crystal, symmetry, case, lab value, method, remark, calculated smallest direct gap [eV]
GeSiO4, Cmmm, "+3% uniaxial strain along [010], other dimensions held", -, HSE, -, 4.289
MgFBr, P63/mmc, +1.2% uniaxial strain along [1-100], -, LAK, -, 4.633
ZnSiS3, R3c, uniaxial [0001] strain of +2%, -, HSE06@PBE, "doubtful: the step to a band edge, which was taken from another method's bands, may not hold here", 1.029
Sn2CdMgO6, R3, -, -, PBE0@PBE, -, 4.138
beta-CsCl, -, -, CsCl (Pm-3m): band gap 8.3 eV, GGA-PBEsol, -, 4.927
stishovite (SiO2), -, -, "optical gap 8.75 eV (single crystal, 290 K, optical absorption threshold)", GGA-PBE, -, 5.075
chalcopyrite AlAgSe2, -, -1.5% (100) biaxial strain, unstrained AlAgSe2 (I-42d): band gap 2.55 eV, PBE0@PBE, -, 2.816
AlIn2P2Sb, Imm2, -, -, HSE06@PBE, -, 0.961
GeSi2O6, C222, at p = 6 GPa, -, HSE, -, 6.770
Al3GaO6, R3, -1% biaxial strain in the (0001) plane, "Al3GaO6 (alloy, R-3c): band gap 7.88 eV (film, XPS energy-loss onset)", HSE06@PBE, -, 6.893
HfTiO4, P21, -1.5% biaxial strain in the (001) plane, -, GGA-PBEsol, -, 2.626
NbKO3, Amm2, "[001], [010] shear strain component = +1.5%", -, GW (G₀W₀@PBE), -, 4.434